Task: estimate the HSE result for CsInSe2 in I-4m2.
Answer: volume 33.4 Å3/atom

Q: What does HISS give for orthorhombic CsTlCaBrI$_3$ in Imm2?
A: The volume is 45.7 Å3/atom.

Task: estimate the HSE03 result for cubic MnNi$_7$ in Fm$\bar{3}$m.
Answer: volume 11.3 Å3/atom

Q: What does r²SCAN give for rhombohedral KNaCa$_2$Br$_6$ in R3?
A: The volume is 33.3 Å3/atom.

Q: What does PET-OMAD-S (machine-learned potential) give for orthorhombic lanthanum(III) selenide in Fddd?
A: The volume is 34.5 Å3/atom.

Task: estimate the r2SCAN+SOC result for tetragonal HfInN$_2$ in P4/mmm.
Answer: volume 12.4 Å3/atom

Q: What does PBEsol+D3 give for villiaumite (sodium fluoride)?
A: The volume is 12.2 Å3/atom.
Experiment gives NaF (Fm-3m) a volume of 12.44 Å³/atom (303 K, diffraction).

Q: What does EAM (force field) give for monoclinic TaAu$_5$ in C2/m (remark: doubtful: it relaxed to a cell whose proportions differ from the given one's by over 8%)?
A: The volume is 17.4 Å3/atom.